{"compound": "BaRhO6I", "space_group": "#149", "method": "HISS+SOC", "computed band-gap energy [eV]": 4.3}
{"compound": "TlScCl2F4", "space_group": "C2/m", "method": "CAM-B3LYP", "computed band-gap energy [eV]": 6.4}
{"compound": "Ti-Cd compound Ti2Cd", "space_group": "#69", "method": "r2SCAN+SOC", "average volume per atom [Å3/atom]": 18, "experiment": "Ti2Cd (I4/mmm): volume 18.36 Å³/atom (diffraction)"}
{"compound": "aluminium monoselenide (AlSe)", "space_group": "#160", "method": "HSE06+D3(BJ)", "computed E_g (direct) [eV]": 2.981}
{"compound": "NaCaScF6", "space_group": "P3", "method": "PBEsol", "elastic stiffness coefficient c33 [GPa]": 129.2, "elastic stiffness coefficient c44 [GPa]": 50.55, "polycrystalline Poisson's ratio ν (Hill average)": 0.280, "polycrystalline P-wave velocity [km/s]": 6.437, "speed of sound (shear waves, polycrystal) [km/s]": 3.561, "Θ_D (elastic) [K]": 529.0}
{"compound": "HfSn2S6", "space_group": "P-3m1", "method": "rVV10", "remark": "without LO-TO splitting", "highest Γ-point phonon frequency [cm^-1]": 337}
{"compound": "Nb-Cr compound NbCr7", "space_group": "#139", "method": "HSE06", "computed band-gap energy [eV]": 0.0}
{"compound": "K-Ga-Sn compound KGaSn", "space_group": "#194", "method": "r2SCAN", "remark": "without LO-TO splitting", "highest Γ-point phonon frequency [cm^-1]": 231}
{"compound": "KCaClBr2", "space_group": "#63", "method": "TM", "average volume per atom [Å3/atom]": 30}
{"compound": "InGa4Al2Sb7 (indium gallium aluminum antimonide)", "space_group": "#160", "method": "LDA", "computed band-gap energy [eV]": 0.0}
{"compound": "SrMnIrAs2", "space_group": "F222", "method": "SevenNet-0 (machine-learned potential)", "Θ_D (elastic) [K]": 187.8}
{"compound": "CdHgZnS3 (cadmium mercury zinc sulfide)", "space_group": "#156", "method": "M08-HX", "computed band-gap energy [eV]": 3.8}
{"compound": "AlB2N3", "space_group": "#44", "system": "-1% biaxial strain parallel to (010)", "method": "HSE06+BSE", "index of refraction n at a wavelength of 589 nm accounting for electron-hole attraction": 2.193}
{"compound": "ThTeF2", "space_group": "#59", "system": "-2.4% [001] uniaxial strain", "method": "r2SCAN", "lowest ω_opt(Γ) (< 0 if imaginary) [cm^-1]": 65.56}
{"compound": "Ba-Sr-Mg compound BaSrMg", "space_group": "#74", "method": "PBEsol", "average volume per atom [Å3/atom]": 44}
{"compound": "Hg2CuSbS4", "space_group": "#121", "method": "HSE06", "computed band-gap energy [eV]": 1.2}
{"compound": "MnP-type nickel monosilicide", "space_group": "#62", "system": "-1% biaxial strain parallel to (100)", "method": "GFN1-xTB (tight binding)", "remark": "doubtful: it relaxed to a cell whose proportions differ from the given one's by over 8%", "strain energy per atom [meV per atom]": 0.729, "average in-plane stress (σ_xx + σ_yy)/2 (tensile > 0) [GPa]": -1.155}
{"compound": "LaScTa2O8 (lanthanum scandium tantalum oxide)", "space_group": "#5", "method": "HSE06", "average volume per atom [Å3/atom]": 12}
{"compound": "AlBP2", "space_group": "#160", "system": "applied [1-100]–[0001] shear of +1.2%", "method": "r2SCAN", "strain energy per atom [meV per atom]": 0.491, "shearing stress (τ) [GPa]": 0.819}
{"compound": "Y2VCu3", "space_group": "R-3m", "method": "HSE06", "computed band-gap energy [eV]": 0.0}
{"compound": "YGa2AlN4 (yttrium gallium aluminum nitride)", "space_group": "#25", "system": "lattice parameters set to ScGa2AlN4 values", "method": "r2SCAN+D3(BJ)", "lowest ω_opt(Γ) (< 0 if imaginary) [cm^-1]": 104.7, "average high-frequency dielectric constant": 5.645, "mean long-wavelength refractive index": 2.376}
{"compound": "MnP-type WP", "space_group": "Pnma", "system": "+3% biaxial strain in the (001) plane", "method": "r2SCAN", "remark": "without LO-TO splitting", "highest Γ-point phonon frequency [cm^-1]": 413}
{"compound": "CS14", "space_group": "#166", "system": "P = 4.5 GPa", "method": "SevenNet-0+D3(BJ) (machine-learned potential)", "lowest ω_opt(Γ) (< 0 if imaginary) [cm^-1]": 35.73}
{"compound": "CaPb2WO6", "space_group": "C2/m", "method": "HSE06", "formation enthalpy [eV atom⁻¹]": -2.0}
{"compound": "Hf-Ti-Mo-Zn compound HfTiMoZn", "space_group": "#99", "method": "HSE06", "formation enthalpy [eV atom⁻¹]": -0.2}
{"compound": "YAl2GaN4 (yttrium aluminum gallium nitride)", "space_group": "#25", "method": "rMS-RPBEl", "computed E_g (direct) [eV]": 2.746}
{"compound": "TaMoSiC3", "space_group": "#156", "method": "optB88-vdW", "remark": "without LO-TO splitting", "highest Γ-point phonon frequency [cm^-1]": 705}
{"compound": "In5PSb4", "space_group": "Imm2", "method": "PET-MAD-S 1.6 (machine-learned potential)", "formation enthalpy [eV atom⁻¹]": -0.2}
{"compound": "NiAs-type magnesium telluride", "space_group": "#194", "system": "-3% biaxial strain parallel to (11-20)", "method": "MACE-MPA-0 (machine-learned potential)", "strain energy per atom [meV per atom]": 14.36, "average in-plane stress (σ_xx + σ_yy)/2 (tensile > 0) [GPa]": -2.928}
{"compound": "TlLaHgBr6 (thallium lanthanum mercury bromide)", "space_group": "#149", "system": "P = 1 GPa", "method": "LDA", "average volume per atom [Å3/atom]": 33}
{"compound": "InGa2AlP4 (indium gallium aluminum phosphide)", "space_group": "#8", "method": "PBEsol", "lowest ω_opt(Γ) (< 0 if imaginary) [cm^-1]": 64.69, "average high-frequency dielectric constant": 10.16, "mean long-wavelength refractive index": 3.187}
{"compound": "Al3InSnO8 (aluminum indium tin oxide)", "space_group": "#8", "method": "PBEsol", "average volume per atom [Å3/atom]": 12}